manganese selenophosphate [R-3] was studied in LAK (remark: in its own antiferromagnetic order), where its magnetic moment per atom equals 0.00 Bohr magnetons per atom.

Within r2SCAN+D4, the thallium copper tin sulfide Tl2Cu2SnS4 [Ibam] is found to have a unit-cell parameter a of 5.278 Å, a b lattice parameter of 11.405 Å and a unit-cell parameter c of 13.527 Å. When Tl2Cu2SnS4 (Ibam) is measured, a = 5.379, b = 11.268, c = 13.413 Å (175 K, diffraction, on the paper's own axes).

LiZnP [F-43m] was studied in RPBE, where its calculated bandgap equals 1.45 eV. When it is measured, the band gap is 2.04 eV (optical measurement at room temperature).

iron trigallide [P42/mnm] was studied in r2SCAN+D4, where its unit-cell parameter a equals 6.164 Å and its unit-cell parameter c equals 6.460 Å. When it is measured, a = 6.266, c = 6.559 Å (Guinier X-ray powder diffraction).

Within HSE06+D3, Ag3PO4 [P-43n] is found to have a V/N of 13.4 Å3/atom. In the lab, it shows a volume of 13.68 Å³/atom (diffraction).

Within HSE06, the potassium zinc tin selenide K2ZnSn2Se6 [P4/ncc] is found to have a formation enthalpy of -0.84 eV/atom.

chromium(III) oxide chloride [Pmmn] was studied in r2SCAN+U+rVV10, where its unit-cell parameter a equals 3.190 Å, its b lattice parameter equals 3.858 Å and its unit-cell parameter c equals 7.706 Å. As measured, it has a = 3.179 Å (on the paper's own axes).

Within r2SCAN0, 1T-SnSe2 [P-3m1] is found to have a calculated minimum vertical gap between the valence and conduction bands of 2.76 eV. In the lab, SnSe2 (P-3m1) shows a smallest direct gap of 1.62 eV (CdI2 type, single crystal, 300 K, forbidden direct transitions, optical absorption edge).

Within AM05, RuIn3 [P42/mnm] is found to have a calculated minimum vertical gap between the valence and conduction bands of 0.61 eV.

tetragonal potassium azide [I4/mcm] (cell and ions relaxed in r2SCAN+rVV10) was studied in r2SCAN, where its clamped-ion dielectric permittivity ε(∞) equals 2.53. In experiments on it, the electronic permittivity is 2.3.

O21 Pb4 Se6 V2 [Fdd2] was studied in r2SCAN+D4, where its formation enthalpy equals -1.40 eV/atom.

Within r2SCAN, C15 ZrCr2 [Fd-3m] is found to have a V/N of 16.7 Å3/atom. Experimentally, it has a volume of 15.65 Å³/atom (diffraction).

Within LAK, witherite (barium carbonate) is found to have a formation enthalpy of -2.47 eV/atom. In the lab, it shows a formation enthalpy of -2.51 eV/atom (witherite, 298 K).

B2 titanium nickelide was studied in OFR2, where its formation enthalpy equals -0.36 eV/atom. When TiNi (Pm-3m) is measured, the formation enthalpy is -62.19 kJ/mol (solution calorimetry in liquid Al).

Within HSE06, corrected for spin-orbit coupling, CsGeI3 [R3m] is found to have a calculated minimum vertical gap between the valence and conduction bands of 1.37 eV. In the lab, it shows a band gap of 1.63 eV.

Within r2SCANh, lithium gallium disulfide [Pna21] is found to have a calculated bandgap of 4.33 eV. Experiment gives LiGaS2 (Pna21) a band gap of 4.15 eV (orthorhombic Pna21, single crystal, optical absorption).

Within RPBE, layered lithium cobalt dioxide [R-3m] is found to have a bulk modulus of 136 GPa. Experimentally, it has a bulk modulus of 149 GPa.

zinc chromite [Fd-3m] was studied in HSEsol, where its bulk modulus equals 215 GPa. In experiments on it, the bulk modulus is 183.1 GPa (spinel).

Within r2SCANh, Ca1 Cu1 O7 P2 [P21/c] is found to have a unit-cell parameter a of 5.218 Å, a b lattice parameter of 8.028 Å, a unit-cell parameter c of 13.242 Å and an angle between the a and c axes of 111.63 degrees.

Within r2SCAN, harmonic, pyrochlore yttrium dititanate (remark: without LO-TO splitting) is found to have a highest phonon wavenumber at q = 0 (without LO–TO splitting) of 785 cm^-1.

Within HSEsol, antifluorite dipotassium monoxide [Fm-3m] is found to have a unit-cell parameter a of 6.295 Å. In experiments on it, a = 6.45 Å (cF12).

Within HSEsol, AuBe5-type ZrNi5 [F-43m] is found to have a V/N of 12.0 Å3/atom.

the sodium osmium oxide NaOsO3 [Pnma] was studied in revTPSS, where its calculated minimum vertical gap between the valence and conduction bands equals 0.31 eV. In the lab, NaOsO3 (Pnma) shows a band gap of 0.1 eV (extrapolated to 0 K, by optical conductivity).

Within r2SCAN, MnP-type nickel monosilicide [Pnma] is found to have a bulk modulus of 183 GPa. In experiments on NiSi (Pnma), the bulk modulus is 165 GPa (powder, 300 K, synchrotron X-ray diffraction in a diamond anvil cell).

inverse spinel magnesium ferrite [Imma] was studied in optB88-vdW, where its magnetic moment per atom equals 0.01 Bohr magnetons per atom. When MgFe2O4 (spinel, Fd-3m) is measured, the saturation moment per atom is 0.157 μB.

Within r2SCAN0, ytterbium hexaboride [Pm-3m] is found to have a formation enthalpy of -0.50 eV/atom.

PdSe [P42/mbc] was studied in r2SCAN, where its cohesive energy per atom equals 3.70 eV/atom.

Ba1 O8 Se1 V2 [Pnma] was studied in r2SCAN, where its formation enthalpy equals -2.34 eV/atom.

cubic titanium(IV) bromide was studied in B3LYP (remark: it relaxed far from the starting structure), where its calculated bandgap equals 4.54 eV.

cubic La2O3 [Ia-3] was studied in AM05, where its V/N equals 18.0 Å3/atom. As measured, it has a volume of 18.62 Å³/atom (diffraction).

lithium magnesium orthophosphate [Pnma] was studied in PBEsol, where its calculated bandgap equals 5.53 eV.

Within AM05, the iron oxide Fe4O5 [Cmcm] is found to have a V/N of 9.5 Å3/atom. Measurements on it find a volume of 9.94 Å³/atom (diffraction).